DFT results

Si5Ge3 (P-43m) by GFN1-xTB (tight binding) -> average volume per atom 22.8 Å³/atom
otavite (CdCO3), +1.5% (10-10) biaxial strain, out-of-plane dimension fixed by r2SCAN -> strain-induced change in total energy 3.095 meV/atom, mean biaxial stress (tension positive) 3.225 GPa
Ti2V4TaNbSi8 (Amm2), -1.6% uniaxial strain along [100] by PBEsol -> density of states N(E) averaged over approximately EF ± 0.4 eV 0.621 states/eV per atom, strain-induced change in total energy 1.062 meV/atom, stress along the uniaxial loading direction (positive for tension) -0.894 GPa
trigonal CrAuSe2 (P-3m1, No. 164) by PBE -> theoretical E_gap 0.00 eV
wurtzite LiCl by SCAN -> average volume per atom 20.3 Å³/atom; vs experiment: LiCl (Fm-3m): volume = 17.00 Å³/atom (diffraction)
tetragonal ZrTi2N3 (I4/mmm, No. 139), lattice parameters set to Hf2ZrN3 values by PBEsol -> density of states N(E) averaged over approximately EF ± 0.2 eV 0.425 states/eV per atom
tetragonal Pb3PtSe3Te (P4/mmm, No. 123) by PET-MAD-S 1.6 (machine-learned potential) -> enthalpy of formation -0.28 eV atom⁻¹
tetragonal Li2PbSbBi (P4mm, No. 99) by PBEsol -> enthalpy of formation -0.11 eV atom⁻¹
rhombohedral InAgSSe (R3m, No. 160) by PBEsol -> density of states N(E) averaged over approximately EF ± 0.2 eV 0.265 states/eV per atom, avg. Fermi velocity vF 4.071 10⁵ m/s
WNbSe4, isolated sheet, under an in-plane biaxial strain of +1% by MACE-MPA-0 (machine-learned potential) -> strain-induced change in total energy 2.890 meV/atom, average in-plane stress σ2D (+ tensile, − compressive) 1.368 N/m
WC-type NbN, uniaxial strain ∥ [0001]: +0.5% by WC -> density of states N(E) averaged over approximately EF ± 0.2 eV 0.115 states/eV per atom
orthorhombic ordered Hf0.5Zr0.5GeO4 (Cmm2, No. 35) by MACE-MPA-0+D3(BJ) (machine-learned potential) -> lowest zone-centre optic mode frequency (negative when imaginary) 94.27 cm⁻¹
orthorhombic AlAuSSe (Pmm2, No. 25) by optB88-vdW -> enthalpy of formation -0.37 eV atom⁻¹
cubic Al3Co (Pm-3m, No. 221), uniaxial strain ∥ [111]: -3% by PBEsol (remark: without LO-TO splitting) -> maximum zone-center phonon frequency (no LO-TO splitting) 433 cm⁻¹
Ti2Ta (P3m1) by PET-MAD-S 1.6 (machine-learned potential) -> average volume per atom 17.4 Å³/atom
Pb2O3 (Cmcm), -2% uniaxial strain along [100] by PBEsol -> distance from lead to the furthest atom in its first coordination sphere 2.868 angstrom, avg. transverse strain εT 0.481 %
hexagonal MoSeTe (P-6m2, No. 187), P-6m2 ordering, 0% unlike pairs by rev-vdW-DF2 -> average volume per atom 22.8 Å³/atom
rock-salt LaAs (Fm-3m) by r2SCAN (remark: doubtful: so small a gap may close between the k-points) -> theoretical E_gap 0.08 eV
trigonal ordered HgSe0.5Te0.5 (P3m1, No. 156) by PET-OMat-S (machine-learned potential) -> average volume per atom 33.9 Å³/atom
In2AlP2Sb (Imm2) by PET-MAD-S 1.6 (machine-learned potential) -> compression modulus 60 GPa
rhombohedral ordered W0.2Mo0.8 (R-3m, No. 166) by PET-OMAD-S (machine-learned potential) -> enthalpy of formation 0.40 eV atom⁻¹
cubic Al2W (Fm-3m, No. 225) by SevenNet-l3i5 (machine-learned potential) -> enthalpy of formation 0.79 eV atom⁻¹
monoclinic BiSbSe3 (Cm, No. 8) by r²SCAN+D3(BJ) (remark: doubtful: it includes the strain energy of another functional's geometry) -> enthalpy of formation -0.30 eV atom⁻¹
monoclinic Zr2LiS4 (C2/m, No. 12), -2.4% biaxial strain parallel to (100) by PBE -> density of states N(E) averaged over approximately EF ± 0.2 eV 0.297 states/eV per atom, strain-induced change in total energy 12.07 meV/atom, mean biaxial stress (tension positive) -4.078 GPa